Q: What does PBE give for LiCuH2 (P4/mmm)?
A: The electronic density of states near the Fermi level (within about 0.2 eV) is 0.062 states/eV per atom.

Task: estimate the AM05 result for Ge1 Si1 Ta1 Ti1 (Pmmm, no. 47).
Answer: electronic density of states near the Fermi level (within about 0.2 eV) 0.485 states/eV per atom

Task: estimate the r²SCAN result for TaMo2 (P-3m1).
Answer: electronic density of states near the Fermi level (within about 0.2 eV) 0.490 states/eV per atom and average v_F 7.300 10⁵ m/s

Q: What does PBE give for Ag4Rh2HgSi (R3m)?
A: The electronic density of states near the Fermi level (within about 0.2 eV) is 0.503 states/eV per atom.

Task: estimate the PBE result for Mo1 N1 Ta1 (P4/nmm, no. 129).
Answer: electronic density of states near the Fermi level (within about 0.2 eV) 0.259 states/eV per atom

Q: What does PBEsol give for La5 N4 Sb1 (C2/m, no. 12) (biaxial ε_∥ = -1.5%, (010) plane)?
A: The electronic density of states near the Fermi level (within about 0.2 eV) is 0.181 states/eV per atom, the energy relative to the unstrained structure is 3.278 meV/atom and the direction-averaged in-plane stress σ_ip (positive for tension) is -1.477 GPa.

Task: estimate the PBEsol result for β-CoGa.
Answer: electronic density of states near the Fermi level (within about 0.2 eV) 0.599 states/eV per atom and average v_F 2.756 10⁵ m/s

Task: estimate the PBEsol result for Ge1 Ni2 Si1 (P2₁, no. 4).
Answer: electronic density of states near the Fermi level (within about 0.2 eV) 0.390 states/eV per atom

Task: estimate the LDA result for Ge2 Si2 Ta1 Ti1 (F222, no. 22) (-1.5% [100] uniaxial strain).
Answer: electronic density of states near the Fermi level (within about 0.2 eV) 0.289 states/eV per atom

Task: estimate the LAK result for Ca1 Mg1 Sn2 (P4/mmm, no. 123) (fixed CaZnSn₂ cell).
Answer: electronic density of states near the Fermi level (within about 0.2 eV) 0.399 states/eV per atom

Q: What does PBE+rVV10L give for a sheet of Cd3GeSSe2Te?
A: The electronic density of states near the Fermi level (within about 0.2 eV) is 0.197 states/eV per atom.

Task: estimate the LDA result for Ba1 Mn2 Sb2 (I4/mmm, no. 139) (+2.4% [110] uniaxial strain) (remark: not the ground state).
Answer: electronic density of states near the Fermi level (within about 0.2 eV) 0.989 states/eV per atom, spin polarisation near the Fermi level -38.86 % and maximum spin magnetic moment on a single atom 3.159 Bohr magnetons
Experimentally, Ba1 Mn2 Sb2 (I4/mmm) has an ordered moment of 3.83 μB (for Mn, at 6 K, by neutron diffraction, on a single crystal).